First-principles data

We ran optB88-vdW on SrCoCuZn (No. 160) (remark: doubtful: it includes the strain energy of another functional's geometry) and found that its formation energy is -0.04 eV/atom. We ran AM05 on ZrAuAl (No. 74) (remark: doubtful: the average over energy may be far from the value at the Fermi level itself, and can even change the other way) and found that its density of states within about 0.2 eV of the Fermi energy is 1.153 states/eV per atom. When zirconium germanate (No. 125) (+1% biaxial strain in the (001) plane) is calculated with PBEsol, the cell volume per atom is 10.4 Å^3/atom. In the lab, unstrained ZrGeO4 (I41/a) shows a volume of 10.41 Å³/atom (diffraction). When Co3Sn2Sb (No. 123) is calculated with HSE06, the calculated energy gap is 0.00 eV. We ran PBEsol on Al7As4Sb3 (No. 146) (+1.6% uniaxial strain along [0001]) and found that its calculated Eg^dir is 1.403 eV. We ran PBEsol on PbCd3SSe3 (No. 156) and found that its calculated Eg^dir is 1.176 eV. We ran rVV10 on Mg2RuFeO6 (No. 146) (R3 order with 100% unlike pairs) (remark: doubtful: the result may owe much to the strain of another method's geometry) and found that its largest atomic spin magnetic moment is 2.138 Bohr magnetons. We ran PBEsol on B2 cadmium telluride and found that its density of states within about 0.2 eV of the Fermi energy is 0.713 states/eV per atom and its Fermi velocity averaged over the Fermi surface is 7.850 10⁵ m/s. We ran r2SCAN on Sc2MnGa (No. 123) and found that its D_calc is 4.678 g cm⁻³, its ⟨dNN⟩ is 2.913 Å, its lattice parameter a is 3.380 Å, its lattice constant c is 6.666 Å and its avg. NN distance at the Mn site (8 neighbors) is 2.912 Å. We ran r2SCAN on Rb2PdF3I (No. 38) and found that its calculated energy gap is 0.93 eV. We ran r2SCAN on hemusite (Cu6SnMoS8) (+5.4% shear strain between [110] and [001]) and found that its average electron effective mass is 0.22 mₑ. We ran LDA on SrCu2O3 (No. 59) (+1.6% biaxial strain in the (010) plane, other dimensions held) and found that its density of states within about 0.4 eV of the Fermi energy is 0.306 states/eV per atom, its energy difference ΔE with respect to the unstrained lattice is 4.948 meV atom⁻¹ and its mean biaxial stress (tension positive) is 3.705 GPa.